Calculated properties

- ordered W0.5Mo0.5Se1.75Te0.25 [Pm, #6]: PBE+D3(BJ) lattice constant a 5.721 Å, lattice constant b 3.307 Å, lattice constant c 12.92 Å
- Ni3Sn4 [C2/m]: PBE energy of formation -0.23 eV per atom [lab value: formation enthalpy = -168 kJ/mol (298 K)]
- W6Nb [C2/m, #12]: PBE shortest distance between two atoms 2.732 Å
- Si5C3Ge2 [R3m, #160]: PBEsol density of states within about 0.4 eV of the Fermi level 0.239 states/eV per atom
- hexagonal gadolinia [P-3m1, #164], (0001) surface plane, 11.9 Å film: WC (remark: doubtful: it includes the strain energy of another functional's geometry) surface energy 0.92 J/m²
- NiCo3Si8 [Pmmm, #47], As at the Si position (As_Si) (next to 4 Co), 1 in 16: LDA (remark: doubtful: it includes the strain energy of another functional's geometry) substitution energy 0.93 eV
- hexagonal iron(II) telluride, (10-10) surface plane, 7.1 Å film: LDA density of states within about 0.2 eV of the Fermi level 1.473 states/eV per atom, spin polarisation near the Fermi level -42.91 %, largest spin moment on one atom 2.200 μB
- ordered Na0.5Li0.5Se [P3m1, #156]: PBE+D3(BJ) calculated band gap 0.33 eV
- SnSSe, two-dimensional (2D) nanosheet: HSEsol calculated band gap 1.51 eV
- InLi3 [Fm-3m, #225], (110) surface plane, 7.0 Å film: WC (remark: doubtful: it includes the strain energy of another functional's geometry) surface energy 0.68 J/m²
- SnSi5 [P2/m]: PBEsol highest zone-centre vibration of the computed cell 491.6 cm⁻¹
- Sn2PbCaCs4Br12 [I4/mmm, #139]: AM05 calculated band gap 1.33 eV
- B2 ZnTi [Pm-3m, #221], (110) surface plane, 4.4 Å film: PBE (remark: doubtful: it includes the strain energy of another functional's geometry) surface energy 1.68 J/m²
- alpha-zirconium nitride bromide, neutral Br-site vacancy (V_Br), 24-atom cell, from the pure elements: PBE+D3(BJ) defect formation energy 3.96 eV
- δ-TiH2 [Fm-3m], neutral Ti vacancy, 48-atom cell, H-rich: LDA (remark: doubtful: it includes the strain energy of another functional's geometry) defect formation energy 0.53 eV
- Ti2CN [R-3m]: LDA density of states within about 0.4 eV of the Fermi level 0.320 states/eV per atom
- SnTiBa2O6 [Fm-3m, #225]: PBEsol density 6.703 g/cm³, mean distance to the nearest neighbour 2.162 Å, lattice constant a 8.105 Å, mean distance from Ti to its 6 nearest neighbours 1.973 Å, mean distance from Sn to its 6 nearest neighbours 2.079 Å
- HfTiN2 [P4/nmm], (100) surface, 6.3 Å film: SCAN work function 3.51 eV
- In2TlP3 [P3m1, #156], (11-20) surface plane, 6.3 Å film: r²SCAN electron affinity 4.43 eV
- TaMoC2 [P-6m2]: r²SCAN lattice constant a 2.977 Å, lattice constant c 5.697 Å, density 11.43 g/cm³, mean distance to the nearest neighbour 2.215 Å, shortest distance between two atoms 2.196 Å
- ZnCaF4 [Cmmm, #65]: PET-MAD-S 1.6 (machine-learned potential) volume 13.6 Å³ per atom [lab value: ZnCaF4 (I41/a): volume = 13.00 Å³/atom (diffraction)]
- ordered TiNiGe0.25Si0.75 [Pm, #6], Ag at the Ni position (Ag_Ni) (site 1 of 4), 12.5% Ag: PBEsol (remark: doubtful: the average over energy may be far from the value at the Fermi level itself, and can even change the other way) density of states within about 0.4 eV of the Fermi level 0.547 states/eV per atom
- TiFeSb4 [I422]: PBE net moment 0.37 μB per atom
- rutile manganese(II) fluoride [P42/mnm, #136], Bi at the Mn position (Bi_Mn), 1 in 8: HSE06 (remark: doubtful: the run may have ended in a false, metastable or unconverged electronic or spin state) net spin moment of the cell 4 μB